formula, space group, case, experiment, functional, remark, result
TiGe2, I4/mmm, -, -, GGA-PBE, -, formation enthalpy -0.26 eV atom⁻¹
β-CdP2, P43212, -, "a = 5.277, c = 19.753 Å; CdP2 (tetragonal): density 4.19 g/cm³", GGA-PBEsol, -, mass density 4.223 g/cc; mean nearest-neighbour distance 2.289 Å; lattice parameter along the a axis 5.274 Å; c lattice constant 19.72 Å; average distance from the Cd site to its 4 nearest neighbors 2.561 Å
rhombohedral perovskite RbGeI3, -, -, -, GGA-PBEsol, -, directional harmonic mean hole mass ⟨1/m_h*⟩⁻¹ 0.037 mₑ; Hill shear modulus 9.53 GPa; Hill Young's modulus E_H 23.90 GPa; elastic modulus C11 33.11 GPa; elastic modulus C12 10.09 GPa
ordered AlP0.25As0.75, #38, "biaxial ε_∥ = +0.75%, (001) plane", -, PET-OMat-S+D3(BJ) (machine-learned potential), -, mean atomic volume 22.3 Å³/atom
Chevrel-type Mo6LuS8, -, -, -, PET-OMat-S (machine-learned potential), -, mean atomic volume 17.9 Å³/atom
Bi2MnFeO6, P4/mmm, -, -, PW91, -, net magnetic moment μ 0.70 μ_B/atom
GeHf5N8, #82, -, -, PET-OMat-S (machine-learned potential), without LO-TO splitting, highest-frequency Γ mode without LO–TO splitting 792 cm-1
InTlAsBr, #69, "biaxial ε_∥ = +1%, (100) plane", -, PET-OMat-S (machine-learned potential), -, mean atomic volume 31.4 Å³/atom
Al3PAs2, Imm2, -, -, HSE06@PBE, -, calculated E_g 2.10 eV
GaBN2, #156, -, -, DFT-LDA, -, CBM effective mass 0.56 mₑ
NbP, #225, -, -, PET-OMAD-S (machine-learned potential), -, formation enthalpy -0.68 eV atom⁻¹
MoNbN2, #164, at a pressure of 15 GPa, -, DFT-LDA, -, volume change -3.718 %